First-principles data

When the (001) surface of C54 TiSi2 in Fddd (6.4 Å film) is calculated with DFT (PBEsol), the surface energy γ is 2.16 J/m². When a neutral Zn vacancy (site 2 of 3) in Zn3InGaO6 in R3m (33-atom cell) is calculated with DFT (PBE) (remark: doubtful: the moment doesn't fit the electron count, so bands are partly filled on this k-mesh), the total magnetic moment per cell is 1.843 μ_B and the largest local spin magnetic moment μ_spin is 0.278 μ_B. We ran PW91 on the (100) surface of TiPdSi2 in Pmn21 (5.9 Å film) and found that its DOS near E_F (about ±0.2 eV) is 0.665 states/eV per atom. We ran r2SCAN meta-GGA on a neutral Hf-on-Ta antisite defect in HfTaSi₂ in #123 (supercell size: 32 atoms, reference: pure elements) and found that its E_form is -1.20 eV. When the (100) face of NbGa₃ in #139 (thickness t = 3.8 Å) is calculated with PET-OMAD-S (machine-learned potential), the surface energy γ is 1.66 J/m². We ran PET-OMat-S (machine-learned potential) on TaPbSeS in #157 and found that its volume per atom is 23.6 Å³/atom. We ran DFT-LDA on an Al atom occupying a Ni lattice site in PdNi in #166 (25% Al doping) and found that its length of lattice vector a is 2.651 Å, its lattice constant c is 12.44 Å, its average distance from the dopant site to its 12 nearest neighbors is 2.614 Å and its relative change in volume per atom is 2.096 %. We ran mBJ on a Sb atom occupying a Te lattice site in Mg₂SeTe in #31 (site fraction 1/8) and found that its calculated width of the largest electronic gap close to E_F is 1.763 eV and its calculated electronic gap between occupied and empty levels is 0.856 eV. We ran EAM (force field) on the (001) face of W₅Mo₂ in #12 (thickness t = 10.5 Å) and found that its surface energy γ is 2.71 J/m². When Cd5ZnSSe5 in Cm is calculated with rSCAN (remark: doubtful: it includes the strain energy of another functional's geometry), the heat of formation is -0.76 eV atom⁻¹. When the (0001) face of rhombohedral Sb (thickness t = 3.7 Å) is calculated with DFT (PBE), the conduction band minimum below the vacuum level is 4.11 eV. Experimentally, NbP (I41md) has a = 3.332 Å. We ran DFT (PBE) on NbP in #109 and found that its length of lattice vector a is 3.344 Å and its lattice constant c is 11.46 Å.